DFT results

At the PET-OMat-S (machine-learned potential) level, Cu substituting for Ni (16-fold site) in TaNi5 [F-43m] (1 in 20) shows a substitution energy of 0.06 eV.

According to EAM (force field), AuAl [P6₃/mcm] has a volume of 19.5 Å³/atom.

At the MACE-MPA-0 (machine-learned potential) level, Cu₂Ni₃Sn₂ [Cm] shows a shear modulus (Hill average) of 17.11 GPa, a Young's modulus (Hill average) of 48.27 GPa, a Poisson's ratio (Hill average) of 0.410, a longitudinal speed of sound in a polycrystal of 3.703 km/s, a transverse speed of sound in a polycrystal of 1.443 km/s and an elastic Debye temperature of 194.9 K.

At the r2SCAN+rVV10+SOC level, a neutral vacancy on the Rh sublattice (14-fold site) in La₃Rh₉B₂Ge [P3̄m1] (30-atom supercell) shows a density of states within about 0.4 eV of the Fermi level of 0.475 states/eV per atom.

According to MEAM (force field), the (0001) surface of Co [P6/mmm] (11.2 Å film) has a surface energy of 2.05 J/m2. As measured, Co (phase not stated) has a mean surface energy of 2.282 J/m² (high temperature, printed temperature unit doubtful).

According to DFT-LDA, AgHg₂GaSeS₃ [Cm] (remark: doubtful: it includes the strain energy of another functional's geometry) has an energy of formation of -0.38 eV/atom.

According to HSE06 hybrid DFT, the Pb₃SSe₂ (100) surface [P2₁/m] (14.8 Å thick film) has a mean distance to the nearest neighbour of 2.835 Å, a distance between the film's outermost nuclei of 13.78 Å and a shortest distance between two atoms of 2.690 Å.

At the HSE06 hybrid DFT level, the PtNiCu₃ (010) surface [Imm2] (7.0 Å thick film) shows a density of states within about 0.2 eV of the Fermi level of 0.312 states/eV per atom.

At the r2SCAN meta-GGA level, the (11-20) surface of NiSnBi [R-3m] (8.5 Å film) (remark: doubtful) shows a density of states within about 0.2 eV of the Fermi level of 0.450 states/eV per atom.

At the r2SCAN meta-GGA level, the NaCrF₆ (001) surface [Fm3̄m] (8.1 Å thick film) shows a mean distance to the nearest neighbour of 1.822 Å, a distance between the film's outermost nuclei of 7.741 Å and a shortest distance between two atoms of 1.707 Å.

At the vdW-DF-cx level, Ca₄Ag₃Bi [R3̄m] shows a density of states within about 0.4 eV of the Fermi level of 0.528 states/eV per atom.

According to r2SCAN+D3(BJ)-ATM, In₃S₄ [I4₁/amd] has a density of states within about 0.4 eV of the Fermi level of 0.323 states/eV per atom.

At the r2SCAN+rVV10 level, a (010) film of TiSi (about 8 Å thick, with Nb for the outermost Ti) shows a density of states within about 0.2 eV of the Fermi level of 0.746 states/eV per atom.

According to HSE06 hybrid DFT, InAl₂AsSb₂ [Imm2] has a lattice constant a of 4.351 Å, a lattice constant b of 12.96 Å, a lattice constant c of 6.139 Å, a density of 4.675 g/cm³, a mean distance to the nearest neighbour of 2.564 Å and a shortest distance between two atoms of 2.463 Å.

According to PET-OMAD-S (machine-learned potential), TaRuGe [P6̄m2] has a lowest optical phonon at the zone centre (negative if imaginary) of 96.46 cm⁻¹.

At the HSEsol level, the Ra₂Sn (111) surface [Fm3̄m] (9.8 Å thick film) shows an ionization energy of 2.25 eV.

At the MN12-SX level, Sb₂S₂Te [R3m] shows a computed widest gap near the Fermi level of 1.052 eV and a computed gap between filled and empty levels of 1.052 eV.

At the r2SCAN meta-GGA level, the Ru₂PtNi (112̄0) surface [R3m] (8.0 Å thick film) shows a mean distance to the nearest neighbour of 2.508 Å, a distance between the film's outermost nuclei of 6.743 Å and a shortest distance between two atoms of 2.434 Å.

At the r2SCAN meta-GGA level, Co₂ZrGe₂ [I4/mmm] shows a density of states within about 0.2 eV of the Fermi level of 0.527 states/eV per atom.

At the r2SCAN meta-GGA level, a neutral Se interstitial in SnGe4SSe4 [Cm] (30-atom cell, from the pure elements) shows a defect formation energy of 1.11 eV.

According to r2SCAN meta-GGA, the TaCu₂Al (110) surface [P4/mmm] (10.1 Å thick film) has a mean distance to the nearest neighbour of 2.542 Å, a distance between the film's outermost nuclei of 8.424 Å and a shortest distance between two atoms of 2.467 Å.

According to HSE06 hybrid DFT, Sb incorporated on the Se sublattice in MgCd₂S₂Se [Imm2] (on 1 of 5 sublattice sites) has a computed widest gap near the Fermi level of 0.991 eV, a computed gap between filled and empty levels of 0.991 eV, a net spin moment of the cell of 1 μB and a largest spin moment on one atom of 0.319 μB.

At the HSE12s level, LaScSe₂ [R3̄m] shows a computed band gap of 0.00 eV.

At the HSE12s level, the BaMgGe (110) surface [P2₁3] (5.1 Å thick film) shows an electron affinity of 1.86 eV.

According to r2SCAN meta-GGA, orthorhombic perovskite ScVO₃ has a lattice constant a of 5.459 Å, a lattice constant b of 7.399 Å, a lattice constant c of 5.041 Å, a density of 4.694 g/cm³, a mean distance to the nearest neighbour of 1.984 Å and a shortest distance between two atoms of 1.946 Å. As measured, it has a = 5.401, b = 7.501, c = 5.071 Å (295 K, on the paper's own axes).

According to DFT (PBEsol), P incorporated on the S sublattice (8-fold site) in CeS₂ [P4/nmm] (on 1 of 16 sublattice sites) has a density of states within about 0.4 eV of the Fermi level of 2.794 states/eV per atom, a spin polarisation near the Fermi level of 38.84 % and a largest spin moment on one atom of 0.447 μB.

According to DFT (PBEsol), TiRuTaVO₈ [Imm2] has a density of states within about 0.4 eV of the Fermi level of 0.384 states/eV per atom, a highest zone-centre vibration of the computed cell of 755.9 cm⁻¹ and a largest spin moment on one atom of 0.419 μB.

At the r2SCAN meta-GGA level, Ta incorporated on the Ti sublattice in a sheet of TiS₂ (6.25% Ta doping) shows a height between the outermost atoms of 2.846 Å, a mean distance from the doped site to its 6 nearest neighbours of 2.443 Å and a change in area per atom of -0.149 %.

According to r2SCAN+rVV10, a neutral vacancy on the Cl sublattice (next to 1 Mg and 2 Mn) in a sheet of Mg₂MnCl₆ (27-atom supercell) (remark: doubtful) has an ionization energy of 4.97 eV.

According to HSE06 hybrid DFT, As substituting for Ru in Ru2Al3 [I4/mmm] (1 in 10) has a density of states within about 0.4 eV of the Fermi level of 0.254 states/eV per atom.

According to HSEsol, CsRbNbVN₄ [F4̄3m] has a volume of 19.1 Å³/atom.

According to HSE06 hybrid DFT, Gd₂YZn₆Al₆ [Fmmm] has a density of states within about 0.4 eV of the Fermi level of 0.226 states/eV per atom, a spin polarisation near the Fermi level of -6.39 %, a largest spin moment on one atom of 7.167 μB and an energy of mixing from YZn2Al2 and GdZn2Al2 in the I4/mmm structure of -0.056 meV/atom.